Calculated properties

With r2SCAN+D4, we obtain for SCl4F2 [I-4] a theoretical density of 2.10 g/cm^3 and an energy relative to the most stable decomposition products of 210 meV/atom.
With r2SCAN+rVV10, we obtain for ThOS [P4/nmm, #129] a volume per atom of 17.7 A^3/atom. Experiment gives ThOS (P4/nmm) a volume of 17.62 Å³/atom (100 K, diffraction).
With r2SCAN+U+rVV10, we obtain for Fe(OH)Cl [Cmc2₁, #36] a volume per atom of 12.9 A^3/atom.
Calculations on KCrVO₆ [P1̄, #2] with r2SCAN+rVV10 yield a volume per atom of 13.9 A^3/atom.
With AFQMC on cohesion (against r2SCAN), we obtain for CaAgSeF [P4/nmm, #129] an AFQMC correction to the cohesive energy of -0.11 eV atom⁻¹.
With DFT-r2SCAN, we obtain for NaSrCuC₄ [R3m, #160] a volume per atom of 20.3 A^3/atom.
Calculations on FeAl₃O₆ [R3, #146] with r2SCAN+U yield a volume per atom of 8.9 A^3/atom.
Calculations on SrMg2N2 [P-3m1] with DFT-HSE06 yield a volume per atom of 14.2 A^3/atom.
Calculations on Co₃Be₂P [P3̄m1, #164] with DFT-PBE yield a ΔEf of -0.49 eV atom⁻¹.
With DFT-r2SCAN, we obtain for HgV2O6 [C2/m] an ion-clamped dielectric constant (r²SCAN) of 4.99.
Calculations on NbCrB₄ [P6/mmm, #191] with DFT-r2SCAN yield a bulk modulus B0 of 252 GPa.
With DFT-HSE06, we obtain for LiIrPbH₆ [F4̄3m, #216] a calculated Eg of 2.80 eV.